First-principles data

Crystal, Space group, System, Method, Remark, Result, experiment
the 180° domain wall on (11-20) in wurtzite Al0.250In0.750N, -, "the armchair inversion boundary, one random arrangement of 240 sites", r2SCAN+rVV10, -, lattice parameter a of a single domain 3.421 Å; single-domain lattice constant c 5.531 Å, -
BaTl2, P63/mmc, -, DFT (r2SCAN), -, unit-cell edge length a 5.292 Å; length of lattice vector c 8.565 Å, -
Y-doped wurtzite Ga0.75Sc0.25N with Y on 8.33% of cation sites, -, "zero pressure, one Ga32Sc12Y4N48 SQS", hybrid DFT (HSE06), not checked against measurements, cell parameter a 3.332 Å; unit-cell dimension along the c axis 5.212 Å, -
"AlN (wurtzite), O content 6.25% of anion sites, compensating cation vacancies 2.08% of cation sites", -, "(0001) film, ε_biaxial = +2%, Al47N45O3 per cell", DFT (PBEsol), not checked against measurements, cell parameter a 3.176 Å; unit-cell dimension along the c axis 4.905 Å, -
wurtzite-structure Al0.75Sc0.25N containing 4.17 at.% calcium and 4.17 at.% silicon relative to total cations, -, "zero pressure, one Al32Sc12Si2Ca2N48 SQS", DFT (r2SCAN), not checked against measurements, cell parameter a 3.243 Å; unit-cell dimension along the c axis 5.032 Å, -
YIrSi3, "I4mm, No. 107", -, DFT (r2SCAN), -, unit-cell edge length a 4.174 Å; length of lattice vector c 9.784 Å, -
wurtzite-structure ZnO containing 4.17 at.% lithium and 4.17 at.% aluminum relative to total cations, -, "zero pressure, one Zn44Li2Al2O48 SQS", DFT (r2SCAN), not checked against measurements, cell parameter a 3.224 Å; unit-cell dimension along the c axis 5.189 Å, -
Heusler Ni2ZrIn, -, -, RPBE, -, unit-cell edge length a 6.377 Å, a = 6.288 Å
wurtzite-structure AlN containing 16.7 at.% calcium and 16.7 at.% zirconium relative to total cations, -, "zero pressure, one Al32Ca8Zr8N48 SQS", r2SCAN+rVV10, not checked against measurements, cell parameter a 3.306 Å; unit-cell dimension along the c axis 5.147 Å, -
B-doped wurtzite AlN with B on 16.7% of cation sites, -, "(0001) epitaxial film, +1% biaxial strain, alloy modeled by one Al40B8N48 SQS", DFT (PBEsol), not checked against measurements, cell parameter a 3.055 Å; unit-cell dimension along the c axis 4.818 Å, -
Gd-doped wurtzite AlN with Gd on 16.7% of cation sites, -, "(0001) epitaxial film, -1% biaxial strain, alloy modeled by one Al40Gd8N48 SQS", r2SCAN+rVV10, not checked against measurements, cell parameter a 3.195 Å; unit-cell dimension along the c axis 5.144 Å, -
perovskite SrTiO3, -, "(110) film clamped to the lattice of SrMoO3, space group Cc, pseudocubic axes a ≤ b", DFT-LDA, not checked against measurements, lattice parameter along the a axis 3.864 Å; cell parameter along the b axis 3.865 Å; length of lattice vector c 3.919 Å; unit-cell volume per formula unit (V/Z) 58.51 Å³; average inter-octahedral bond angle at the shared anions 169.5 °; largest cell-angle deviation Δθ_max from 90° 1.6 °, -